Within DFT (r2SCAN), ZrTaAs (Pnma) is found to have a R(450 nm) of 50 %, a R(550 nm) of 54 %, a R(633 nm) of 54 % and a R(650 nm) of 54 %.

CrCoRu₂ (P4/mmm) was studied in r2SCAN + spin-orbit coupling, where its magnetocrystalline anisotropy K equals 1.61 MJ/m³, its MAE equals 0.26 meV per magnetic atom and its spin-only magnetisation equals 0.09 T.

Within DFT (r2SCAN), La2Pd2SiP (P-6m2) is found to have a R(450 nm) of 38 %, a R(550 nm) of 33 %, a R(633 nm) of 45 % and a R(650 nm) of 45 %.

C₇H₅ONS (P2₁) was studied in r2SCAN+rVV10, where its a-axis hole effective mass equals 3.0 m0, its mh* (⊥ ab plane) equals 9.8 m0 and its effective hole mass parallel to b equals 45 m0.

MgHfRhPd (F4̄3m) was studied in DFT (r2SCAN), where its cell volume per atom equals 16.4 Å³ per atom.

Within DFT (r2SCAN), Gd₂MoO₆ (I4₁/acd) is found to have a 5d orbital population per Gd atom (occupied states) of 1.1, a band center ε_5d − E_VBM of occupied Gd states of -2.39 eV, a 4f orbital population per Gd atom (occupied states) of 7.1, a band center ε_4f − E_VBM of occupied Gd states of -2.12 eV, a 4d orbital population per Mo atom (occupied states) of 3.4 and a band center ε_4d − E_VBM of occupied Mo states of -4.82 eV.

LiBC₂O₄F₂·2H₂O (P2₁/c) was studied in hybrid DFT (HSE06), where its calculated Eg equals 5.14 eV.

AgCuF₆ (R3̄) was studied in DFT (r2SCAN), where its K/G equals 1.09, its compressional wave velocity equals 3.87 km/s, its transverse acoustic velocity equals 2.49 km/s, its mean sound velocity vm equals 2.73 km/s, its Debye temp. equals 351 K and its theoretical minimum κL equals 0.92 W/mK.

Within DFT (r2SCAN), Ca8Ag2Si (Cm) is found to have an ωp of 1.57 eV, a Fermi velocity vF (rms) of 2.21 ×10⁵ m/s, a ρ0λ product of 49.0 ×10⁻¹⁶ Ω m², a minimum plasma frequency of 1.27 eV, a largest intraband plasma frequency of 1.72 eV and a resistivity scaling figure of merit ρλ for the best axis of 41.4 ×10⁻¹⁶ Ω m².

CaRhGe (P4/nmm) was studied in DFT (r2SCAN), where its volume-specific absorption cross-section σ_abs/V of a small sphere in H₂O (400–700 nm) equals 19 μm²/μm³ and its volume-specific absorption cross-section σ_abs/V of a small sphere in H₂O (700–1350 nm) equals 7.0 μm²/μm³.

Within r2SCAN + spin-orbit coupling, FeNiCu (Imm2) is found to have a magnetocrystalline anisotropy K of 0.26 MJ/m³, a MAE of 0.027 meV per magnetic atom, a magnetocrystalline anisotropy field μ₀H_A of 0.52 T, a magnetic hardness parameter √(K/(μ₀M_s²)) of 0.46, a BH_max limit of 304 kJ/m³ and a spin-only magnetisation of 1.25 T.

ZnNiFeO(PO4)2 (Pnma) was studied in r2SCAN+U, where its electron density-of-states effective mass equals 5.7 m0, its effective conduction band density of states (300 K) equals 3.4e+20 cm^-3, its energy difference from the first conduction band to the next with the same spin equals 0.00 eV, its hole effective mass mp* equals 1.8 m0, its mdh* equals 5.0 m0 and its 300 K effective density of valence-band states NV equals 2.8e+20 cm^-3.

Within DFT (r2SCAN), YMg₂ (Fd3̄m) is found to have a cell volume per atom of 26.0 Å³ per atom. In the lab, YMg2 (P63/mmc) shows a volume of 25.47 Å³/atom (diffraction).

Within r2SCAN+rVV10, Pb3In2Br8 (C2/m) is found to have an electron density-of-states effective mass of 0.60 m0, an effective conduction band density of states (300 K) of 1.2e+19 cm^-3, an energy of the next conduction band above the lowest one of 0.42 eV, a hole effective mass mp* of 0.98 m0, a mdh* of 1.8 m0 and a 300 K effective density of valence-band states NV of 6.2e+19 cm^-3.

K₄SrBr₆ (R3̄c) was studied in hybrid DFT (HSE06), where its calculated Eg equals 5.47 eV.

Within r2SCAN+rVV10, CsIn₂AcBr₆ (R3) is found to have a distance to the convex hull of 102 meV/atom, a cohesive energy of 3.46 eV atom⁻¹, a crystal density of 4.47 g/cm^3 and a formation energy with SOC of -1.569 eV atom⁻¹.